Computed values

Au2In3 (P63/mmc), (0001) surface, 6.6 Å film
functional: PBEsol
electronic DOS in a window of about ±0.2 eV centered on the Fermi energy: 0.345 states/eV per atom

AlGa5PAs2Sb3 (No. 8)
functional: PBEsol
cell volume per atom: 25 A^3/atom

NbCoGe (No. 216)
functional: PBEsol
Hill shear modulus: 105.7 GPa
VRH Young's modulus: 269.2 GPa
c11: 340.6 GPa
c12: 127.5 GPa
c44: 105.1 GPa
νH: 0.274

ScHfGe4 (No. 38), (010) face, film 11.4 angstroms in thickness
functional: PBEsol
electronic DOS in a window of about ±0.2 eV centered on the Fermi energy: 0.479 states/eV per atom

Nb4AlSiC2 (No. 187)
functional: PBEsol
electronic DOS in a window of about ±0.4 eV centered on the Fermi energy: 0.384 states/eV per atom

ordered In0.25Al0.75As0.5Sb0.5 (No. 160), (11-20) face, film 6.4 angstroms in thickness
functional: HSE06
average nearest-neighbor distance ⟨dNN⟩: 2.549 Å
separation of the film's two opposite outermost atomic planes: 4.905 Å
separation of the closest pair of atoms: 2.427 Å

A15 Zr3Au
functional: revTPSS
computed E_gap: 0.0 eV
lab value: band gap 0 eV (a metal, no gap)

Hf2CN (No. 141), (101) face, film 8.1 angstroms in thickness
functional: PET-OMat-S (machine-learned potential)
E_surf: 2.0 J m-2

BaCaZn (No. 129), (110) face, film 5.4 angstroms in thickness
functional: HSE12s
remark: doubtful: it includes the strain energy of another functional's geometry
E_surf: 0.4 J m-2

Zr2TaC2N (No. 156), (11-20) face, film 9.7 angstroms in thickness
functional: PBEsol
workfunction: 3.3 eV

Y5AgSe2S2 (C2/m)
functional: r2SCAN
formation energy: -1.8 eV/atom

BaPt4Si4 (I4/m), (100) surface, 16.9 Å film
functional: HSEsol
computed E_gap: 0.0 eV

TiPdNiSn (F-43m)
functional: PBEsol
electronic DOS in a window of about ±0.2 eV centered on the Fermi energy: 0.646 states/eV per atom
Fermi velocity averaged over the Fermi surface: 3.160 10⁵ m/s
c11: 163.9 GPa
c12: 171.8 GPa
c44: 63.05 GPa

RuPtNi2 (No. 119), (100) face, film 7.3 angstroms in thickness
functional: HISS
computed E_gap: 0.0 eV

Hf3Ta3ZrV2 (No. 146)
functional: PBEsol
electronic DOS in a window of about ±0.4 eV centered on the Fermi energy: 1.293 states/eV per atom
mixing energy relative to HfTaZr and HfTaV in the P3m1 structure: -14.06 meV/atom

La4Pt3Ag (No. 25), substitutional magnesium on the silver site, site fraction 1/4
functional: r2SCAN
a: 4.018 Å
b-axis length: 4.675 Å
c lattice constant: 11.20 Å
avg. dopant–NN distance (9 neighbors): 3.165 Å
relative change in volume per atom: 0.784 %

T′-lanthanum copper oxide (No. 139), substitutional selenium on the copper site, site fraction 1/5
functional: PBEsol
electronic DOS in a window of about ±0.4 eV centered on the Fermi energy: 0.197 states/eV per atom

TiCoSi (No. 189), substitutional platinum on the silicon site (next to 3 Co and 6 Ti), site fraction 1/9
functional: HSE06
remark: doubtful: the average over energy may be far from the value at the Fermi level itself, and can even change the other way
electronic DOS in a window of about ±0.4 eV centered on the Fermi energy: 0.316 states/eV per atom

Cs2ThI6, thin (111)-oriented layer, thickness: approx. 14 Å, indexing: ordered cell, substitution: Br for outermost I
functional: HSE12
ionisation energy: 6.6 eV

BaTeO4 (P21/c), H substituting for O (site 3 of 4), 1 in 32
functional: TM
net spin magnetic moment per cell: 1 μ_B
largest local magnetic moment (spin contribution): 0.198 μ_B

Ag3SiTe4 (No. 31)
functional: MACE-MPA-0 (machine-learned potential)
lowest ω_opt(Γ) (< 0 if imaginary): 24.88 cm⁻¹

Nb5Ru (No. 123), neutral vacancy on the ruthenium sublattice, 24-atom supercell
functional: HISS
electronic DOS in a window of about ±0.4 eV centered on the Fermi energy: 0.796 states/eV per atom

NbCoAl (No. 62), (010) face, film 5.8 angstroms in thickness
functional: HSE06
workfunction: 4.6 eV

ScZr2Ni2 (No. 127), (100) face, film 7.3 angstroms in thickness
functional: MS0
remark: doubtful: it includes the strain energy of another functional's geometry
E_surf: 1.8 J m-2

La2Ni4P3 (No. 119), (100) face, film 3.9 angstroms in thickness
functional: r2SCAN+rVV10
computed E_gap: 0.0 eV

IrAgCu2Al4 (No. 156), neutral antisite aluminum on the silver sublattice, 32-atom cell, μi = μi(pure element)
functional: PBEsol
E_form: 0.0 eV

ordered ScIn0.5Ga2Al0.5As4 (No. 6)
functional: SCAN
remark: doubtful: it includes the strain energy of another functional's geometry
formation energy: -0.5 eV/atom

Cu2CdSiS2Se2 (No. 42)
functional: PBEsol
remark: without LO-TO splitting
highest-frequency Γ mode without LO–TO splitting: 457 cm⁻¹

Hf2AlC MAX phase, (10-10) face, film 11.2 angstroms in thickness
functional: r2SCAN
workfunction: 3.9 eV

W2MoCrN4 (No. 187)
functional: PBEsol+DMFT
largest lasting magnetic moment of any d shell in the paramagnetic regime: 0.787 μ_B
largest equal-time local magnetic moment of any d shell: 2.062 μ_B

ordered Hg0.25Zn0.75Te (No. 6), neutral vacancy on the zinc sublattice (site 2 of 3), 32-atom supercell
functional: GAM
computed max. energy gap near EF: 0.837 eV
computed E_gap (HOMO-LUMO): 0.000 eV

Li2AgBiCl6 (No. 146), neutral antisite bismuth on the lithium sublattice (site 2 of 2), 30-atom cell, μi = μi(pure element)
functional: PET-OMat-S (machine-learned potential)
E_form: 3.5 eV